We ran EV93 on ordered Si0.25Ge0.75O2 in No. 81 ((001)-plane biaxial strain: -2.4%) and found that its calculated band gap is 4.67 eV.
When Lu3 P2 Se1 in No. 71 is calculated with r2SCAN meta-GGA (remark: without LO-TO splitting), the highest phonon wavenumber at q = 0 (without LO–TO splitting) is 322 cm⁻¹.
We ran PET-MAD-S 1.6 (machine-learned potential) on La6Sb2AsTe3 in C2/m and found that its bulk modulus is 55 GPa.
When Hf1 Nb1 Pt1 Se6 in No. 156 is calculated with mBEEF, the D(E) averaged from about 0.2 eV below to about 0.2 eV above EF is 0.287 states/eV per atom.
We ran r²SCAN0 on LuZnPO in R-3m (-1.6% uniaxial strain along [1-100]) and found that its calculated min. direct gap is 2.532 eV.
We ran DD-r²SCANH+SOC on Ag1 Cu1 S1 in No. 63 and found that its calculated band gap is 0.94 eV. As measured, Ag1 Cu1 S1 (room-temperature orthorhombic (beta), Cmc21) has a band gap of 0.9 eV (optical diffuse reflectance).
When Ba1 C1 O3 in No. 155 (at the lattice parameters of SrCO3) is calculated with r2SCAN meta-GGA, the calculated band gap is 5.31 eV.
We ran HSE12s on Ga2 Ni1 Zr6 in No. 189 (remark: without LO-TO splitting) and found that its highest phonon wavenumber at q = 0 (without LO–TO splitting) is 223 cm⁻¹.
When Au1 S2 Sc1 in No. 166 is calculated with r2SCAN meta-GGA, the hole effective mass (harmonic mean over directions) is 0.422 m_e.
When Ca1 Ge1 H1 In1 in No. 156 is calculated with SevenNet-0 (machine-learned potential), the bulk modulus is 38 GPa.
When B19 WIr in Pmma (+1.5% biaxial strain in the (100) plane) is calculated with HSE06 hybrid DFT, the calculated band gap is 0.00 eV.
When As5 B1 Ga4 in No. 119 (-2% uniaxial strain parallel to [100]) is calculated with revPBE0, the calculated band gap is 1.77 eV.
When Si1 Ti5 in No. 65 is calculated with DFT-LDA (remark: doubtful: it relaxed to a cell whose proportions differ from the given one's by over 8%), the mean atomic volume is 15.1 Å³/atom.
We ran ωB97X on Ba3 Hf2 S4 Se4 Sr1 in No. 1 (remark: doubtful: it includes the strain energy of another functional's geometry) and found that its ΔE_mix vs. C2 Ba3SrHf2S8 and C2 Ba3SrHf2Se8 is -6.052 meV per atom.
When Pt3Au6Zn2Hg in Cmm2 is calculated with BEEF-vdW, the calculated band gap is 0.00 eV.
When HfMoS3Te in P3m1 (at 4 GPa) is calculated with rVV10, the D(E) averaged from about 0.2 eV below to about 0.2 eV above EF is 0.678 states/eV per atom.
When Rb3K3TeS2Se3 in R3 (+1.5% uniaxial strain along [1-100]) is calculated with HSE06 hybrid DFT, the frequency of the lowest Γ-point optical mode (negative values denote imaginary frequencies) is 40.34 cm⁻¹.
When Ba2 Pd1 Sr3 in No. 71 ((001)-plane biaxial strain: -1.6%) is calculated with r²SCAN+SOC, the D(E) averaged from about 0.2 eV below to about 0.2 eV above EF is 0.868 states/eV per atom, the strain-induced change in total energy is 2.511 meV per atom and the half-trace of the in-plane stress tensor (compression negative) is -0.516 GPa.
When ordered Ga0.5Al0.5As in No. 26 is calculated with HSE06 hybrid DFT, the calculated band gap is 1.76 eV.
When Ag1 Cu1 Sc2 Se4 in No. 121 (-0.75% uniaxial strain parallel to [001]) is calculated with DFT (PBEsol), the ⟨ε∞⟩ is 8.408 and the zero-frequency electronic refractive index (directional average) is 2.900.
We ran vdW-DF3-opt2 on As1 Sc1 Sr1 in No. 129 and found that its heat of formation is -0.96 eV atom⁻¹.
When Co1 Pt8 in No. 139 is calculated with r2SCAN meta-GGA (remark: doubtful: two programs disagree under PBEsol), the heat of formation is -0.08 eV atom⁻¹.
When BaH2CdO2Cl2 in P3m1 is calculated with r2SCAN meta-GGA, the heat of formation is -1.73 eV atom⁻¹.
When Br1 H3 S1 in No. 160 (+3% uniaxial strain parallel to [1-100]) is calculated with r²SCAN+D3(BJ), the mean atomic volume is 15.0 Å³/atom.